First-principles data

In₂PSb (#160) | GGA-PBE | energy of formation -0.12 eV/atom
LiAg₂ (#10) | PET-OMat-S (machine-learned potential) | volume 16.7 Å³/atom
ZrGe₃O₈ (#71), niobium at the germanium position (site 2 of 2), 1 in 6 | GGA-PBEsol | substitution energy -2.55 eV
Sn₄PbGe₃Se₈, 2D form | GGA-PBE (remark: doubtful) | ionization energy 4.54 eV
Na₂ReI₄Br₂, 2D form | GGA-PBEsol | electron affinity 5.15 eV
orthorhombic Ca₂Si | r²SCAN | lattice constant a 7.618 Å | lattice constant b 4.818 Å | lattice constant c 9.005 Å; vs observed: a = 7.691, b = 4.817, c = 9.048 Å (powder, diffraction, on the paper's own axes)
(110) HfFeSe surface (#216), 10.1 Å film | GGA-PBEsol (remark: doubtful) | density of states at the Fermi level 0.362 states/eV per atom
Cd₂HgSe₃ (#156) | GGA-PBEsol | lattice constant a 4.323 Å | lattice constant c 10.57 Å
(101) Na₄SSe surface (#123), 15.3 Å film | HSE06@PBE | computed band gap 3.11 eV
trigonal Ti₂C (#166) | GGA-PBEsol (remark: doubtful: it includes the strain energy of another functional's geometry) | energy of formation -0.73 eV/atom
Fe, (0001)-oriented film, about 10 Å thick, with Ru for the outermost Fe | GGA-PBEsol | mean distance to the nearest neighbour 2.407 Å | height between the outermost atoms 8.004 Å | distance from a replaced site to the nearest atom of the rest of the film 2.496 Å
HgTe (P3221), (10-10) surface, 15.1 Å film | HSE06@PBE | ionization energy 5.53 eV; vs observed: HgTe (F-43m): ionisation energy 5.5 eV (photoelectric threshold)
(10-10) BaCu surface (#194), 3.9 Å film | r²SCAN (remark: doubtful) | density of states within about 0.2 eV of the Fermi level 0.805 states/eV per atom
Li4BaN2 (I41/amd), (110) surface, 4.1 Å film | PBE+D4 | electron affinity 1.94 eV
Hf2Ge (I4/mcm), neutral Hf-on-Ge antisite, under -2% of biaxial strain in the (001) plane, 24-atom cell | GGA-PBE | density of states within about 0.4 eV of the Fermi level 0.600 states/eV per atom
(11-20) NiTeSe surface (#156), 9.3 Å film | GGA-PBEsol | density of states within about 0.2 eV of the Fermi level 0.529 states/eV per atom
Sc2In2AlN5 (C2/m) | GGA-PBEsol | computed smallest direct gap 1.584 eV
YBi₂SbS₆ (#8) | vdW-DF-cx | volume 25.3 Å³/atom
HfNbW2C3 (R3m), (11-20) surface, 7.9 Å film | r²SCAN | density of states within about 0.2 eV of the Fermi level 0.479 states/eV per atom
(11-20) ilmenite-type MgGeO₃ surface (#148), 5.0 Å film | DFT-LDA | ionization energy 7.08 eV
HfTi2 (C2/m), (110) surface, 11.5 Å film | DFT-LDA | surface energy 2.20 J/m2
Ni₃In₂S₂ (#166), neutral missing nickel atom, 28-atom cell | GGA-PBEsol | density of states within about 0.4 eV of the Fermi level 0.474 states/eV per atom
Li2AuAgCd4 (R3m), neutral Li-on-Ag antisite, 32-atom cell | TPSS | density of states within about 0.4 eV of the Fermi level 0.313 states/eV per atom
(110) AlN surface (#216), 9.3 Å film | GGA-PBEsol | electron affinity 3.11 eV; vs observed: AlN (P63mc): electron affinity 1.9 eV